{"formula": "InScO3", "sg": "R32", "xc": "r2SCAN meta-GGA", "formation energy from the elements [eV atom⁻¹]": -2.81}
{"formula": "magnesium tin phosphide MgSnP2", "sg": "I-42d, tetragonal", "case": "ε_[110] = +2.4%, uniaxial", "xc": "DFT (PBEsol)", "computed minimum vertical band gap [eV]": 1.167}
{"formula": "LiAgGa2S4", "sg": "I-42m", "case": "+2.4% biaxial strain in the (001) plane", "xc": "DFT (PBEsol)", "remark": "without LO-TO splitting", "highest Γ-point phonon frequency [cm-1]": 400}
{"formula": "fluorite-type silica", "xc": "DFT (PBEsol)", "remark": "without LO-TO splitting", "highest Γ-point phonon frequency [cm-1]": 608, "lab value": "SiO2 (rutile (stishovite), P42/mnm): highest zone-centre phonon = 967 cm⁻¹ (Raman scattering)"}
{"formula": "zinc germanide Zn2Ge", "sg": "Fm-3m, cubic", "xc": "HSE06 hybrid DFT", "lowest zone-center optical phonon frequency (negative if imaginary) [cm-1]": 131.7}
{"formula": "tantalum zirconium carbide TaZrC2", "sg": "P-6, hexagonal", "xc": "r2SCAN meta-GGA", "formation energy from the elements [eV atom⁻¹]": -0.15}
{"formula": "beryllium copper tin telluride BeCu2SnTe4", "sg": "I-4, tetragonal", "xc": "r2SCAN50+SOC", "computed energy gap [eV]": 2.94}
{"formula": "Sn3GeS6Se2", "sg": "P3m1, trigonal", "xc": "rVV10", "computed energy gap [eV]": 0.16}
{"formula": "Pd-Cu-Al compound PdCu2Al3", "sg": "P4/mmm, tetragonal", "xc": "DFT (PBEsol)", "cell volume per atom [Å³/atom]": 13.3}
{"formula": "barium silver sulfide BaAg2S2", "sg": "I41/amd, tetragonal", "xc": "HSE06 hybrid DFT", "cell volume per atom [Å³/atom]": 27.2, "lab value": "BaAg2S2 (P-3m1): volume = 23.97 Å³/atom (diffraction)"}
{"formula": "B4PAsSb2", "sg": "Pmm2, orthorhombic", "case": "6 GPa", "xc": "HSE06 hybrid DFT", "computed minimum vertical band gap [eV]": 0.822}
{"formula": "gold aluminum sulfide AuAlS2", "sg": "R-3m, rhombohedral", "xc": "PET-OMat-S+D3(BJ) (machine-learned potential)", "cell volume per atom [Å³/atom]": 19.0}